Computed values

wurtzite SeZn (space group P6_3mc, no. 186), neutral V_Zn, biaxial ε∥ = +2% on (0001), 36 atoms/cell
functional: LDA
theoretical widest gap near the Fermi level: 1.161 eV
theoretical gap between filled and empty levels: 0.000 eV
measured: undoped SeZn (wurtzite, P63mc): band gap = 2.8 eV

Ge3Si3N8 (space group R3)
functional: HSE03
theoretical widest gap near the Fermi level: 4.127 eV
theoretical gap between filled and empty levels: 4.127 eV

triclinic AlMnO3 (space group P-1, no. 2), neutral V_O (site 3 of 3), simulation box of 30 atoms
functional: PBE
theoretical widest gap near the Fermi level: 0.674 eV
theoretical gap between filled and empty levels: 0.674 eV

trigonal Mg2O3Zn (space group P-3m1, no. 164)
functional: PBEsol+D3(BJ)
theoretical widest gap near the Fermi level: 3.003 eV
theoretical gap between filled and empty levels: 3.003 eV

beta-N4Si3
functional: HSE06
theoretical widest gap near the Fermi level: 5.755 eV
theoretical gap between filled and empty levels: 5.755 eV
measured: N4Si3 (amorphous): band gap = 5.0 eV (stoichiometric)

monoclinic As2Se3 (space group C2/m, no. 12), S_Se (site 1 of 3), 1 in every 18 substituted
functional: PBE+D3(BJ)
theoretical widest gap near the Fermi level: 0.595 eV
theoretical gap between filled and empty levels: 0.595 eV
measured: undoped As2Se3 (amorphous): optical gap = 1.73 eV (optical absorption and reflectivity)

tetragonal GeLi2PbS4 (space group I-42m, no. 121)
functional: HSE06@PBE
theoretical widest gap near the Fermi level: 3.022 eV
theoretical gap between filled and empty levels: 3.022 eV
measured: band gap = 2.41 eV

cubic Al4MgO8Zn (space group F-43m, no. 216)
functional: HSE06@PBE
theoretical widest gap near the Fermi level: 6.384 eV
theoretical gap between filled and empty levels: 6.384 eV

rhombohedral GeS2Sb2Te2 (space group R3m, no. 160)
functional: r²SCAN
theoretical widest gap near the Fermi level: 0.527 eV
theoretical gap between filled and empty levels: 0.527 eV

orthorhombic Al3As3InP (space group Amm2, no. 38), neutral P_Al (next to 4 As), simulation box of 32 atoms
functional: HSEsol
theoretical widest gap near the Fermi level: 0.595 eV
theoretical gap between filled and empty levels: 0.270 eV

Y2Sc3InN6 (space group C2/m)
functional: WC
theoretical widest gap near the Fermi level: 0.536 eV
theoretical gap between filled and empty levels: 0.536 eV

monoclinic ordered Hf0.75Zr0.25O2 (space group P2/m, no. 10)
functional: HSE06@PBE
theoretical widest gap near the Fermi level: 5.650 eV
theoretical gap between filled and empty levels: 5.650 eV

monoclinic Pb2Se3Sn4Te3 (space group P2/m, no. 10), Au_Sn (site 2 of 2), 1 in every 8 substituted
functional: PBE
remark: doubtful: the cells may differ in a second way, such as a distortion that only some of them made, so their differences needn't come from the stated change
theoretical widest gap near the Fermi level: 0.393 eV

orthorhombic CCsNS (space group Pnma, no. 62), B_C, 1 in every 8 substituted
functional: HSE06
theoretical widest gap near the Fermi level: 3.725 eV
theoretical gap between filled and empty levels: 1.681 eV
net spin moment of the cell: 1 μB
largest spin moment on one atom: 0.449 μB

tetragonal STl (space group I4/mcm, no. 140), Zn_Tl (10-fold site), 1 in every 16 substituted
functional: r²SCAN
theoretical widest gap near the Fermi level: 0.581 eV
theoretical gap between filled and empty levels: 0.000 eV
measured: undoped STl (I4/mcm): band gap = 0.96 eV (single crystal, thermal gap from intrinsic conductivity normal to the cleavage plane)

orthorhombic ordered Sn0.5Si0.5O2 (space group Cmmm, no. 65)
functional: LDA
theoretical widest gap near the Fermi level: 1.829 eV
theoretical gap between filled and empty levels: 1.829 eV